Computed values

With LAK, we obtain for monoclinic PbHg5S3Se3 (space group Cm, no. 8) (remark: doubtful: it includes the strain energy of another functional's geometry) a ΔE_f of -0.12 eV per atom.

Calculations on AlN (aluminium nitride) with PBEsol (remark: without LO-TO splitting) yield a highest-frequency Γ mode without LO–TO splitting of 716 cm^-1. Measurements on AlN (F-43m) find a highest zone-centre phonon of 646 cm⁻¹ (film, infrared spectroscopic ellipsometry).

With PBE, we obtain for rhombohedral tin zinc selenide (SnZnSe2) (space group R-3m, no. 166) a ΔE_f of -0.40 eV per atom.

With PBE, we obtain for rhombohedral Ba2HgB2O6 (space group R-3m, no. 166) a CBM effective mass of 0.40 m0.

Calculations on RuWO5 (space group I4mm) (+0.75% shear strain between [100] and [001]) with PBEsol yield a density of electronic states g(E) within roughly 0.2 eV on either side of the Fermi level of 0.589 states/eV per atom, a spin polarization P close to the Fermi level of -8.65 %, a largest local magnetic moment (spin contribution) of 0.404 μB, a strain energy of 0.034 meV/atom and a shearing stress (τ) of 0.098 GPa.

With PBE, we obtain for tetragonal ordered CsGeCl1.5Br1.5 (space group P-4m2, no. 115) (at 0.5 GPa) a volume per atom of 32.4 Å³ per atom.

With PET-OMAD-S (machine-learned potential), we obtain for tetragonal Pt2CuAl intermetallic (space group P4/mmm, no. 123) (-1.5% uniaxial strain along [110]) a volume per atom of 13.5 Å³ per atom.

With PBE, we obtain for corundum-type Ti2O3 (space group R-3c) (+0.5% uniaxial strain along [11-20]) a strain energy of 0.149 meV/atom and a σ (uniaxial, tension positive) of 1.089 GPa.